Compound; Symmetry; Case; Functional; Remark; Result; expt.
BaSb2O6 (barium antimonate); P-31m; (0001) in-plane biaxial strain of +2.4%; DFT (r2SCAN); -; average volume per atom 16.2 Å3/atom; unstrained BaSb2O6 (P-31m): volume 15.59 Å³/atom (294 K, diffraction)
ZrO2; P42/nmc; -1.2% biaxial strain in the (001) plane; DFT (r2SCAN); -; calculated lowest direct bandgap 4.854 eV; ZrO2 (tetragonal, P42/nmc): smallest direct gap 5.87 eV (film, nanostructure, 5 nm layers in Al2O3 nanolaminate, Al2O3 absorption subtracted, optical transmission and reflection)
GeSiO4; Imm2; -; DFT (PBEsol); -; calculated bandgap 4.15 eV; -
Cd2HgTe3; I-4m2; -; DFT (r2SCAN); -; average volume per atom 35.4 Å3/atom; -
CuPt-ordered Ga2PAs; R3m; -1.5% biaxial strain in the (11-20) plane; PET-OMat-S (machine-learned potential); without LO-TO splitting; highest optical phonon frequency at Γ 348 cm⁻¹; -
La2SSe2; P-6m2; -1.2% biaxial strain in the (10-10) plane; DFT (PBE); -; average volume per atom 34.7 Å3/atom; -
LiInO2 (lithium indium oxide); I41/amd; (001) in-plane biaxial strain of +2.4%; DFT (PBE); -; ε(0) 32.9; -
InGa5P6; Cm; +3% biaxial strain in the (001) plane; r2SCAN+D3(BJ)-ATM; -; average volume per atom 21.6 Å3/atom; -
Al3B3N5P; Amm2; -; DFT (PBE); -; average volume per atom 11.1 Å3/atom; -
MnCoNi6; P4/mmm; (001) in-plane biaxial strain of +1.6%; DFT-LDA; -; "electronic density of states near the Fermi level (within about 0.2 eV) 1.296 states/eV per atom; electron spin polarization in an energy window around EF -56.28 %; largest local magnetic moment (spin contribution) 3.209 μ_B"; -
MoS2; -; sheet; DFT (PBE); -; "average nearest-neighbour interatomic distance 2.418 Å; vertical distance between the top and bottom atoms 3.466 Å; lattice parameter along the a axis 3.178 Å; cell length b 5.722 Å; average distance from the S site to its 3 nearest neighbors 2.444 Å"; -
NiV2O6; -; sheet, +1.5% biaxial strain in its plane; SevenNet-l3i5 (machine-learned potential); -; "strain energy per atom 1.798 meV atom⁻¹; mean in-plane stress (σxx + σyy)/2 (negative in compression) 1.110 N/m"; -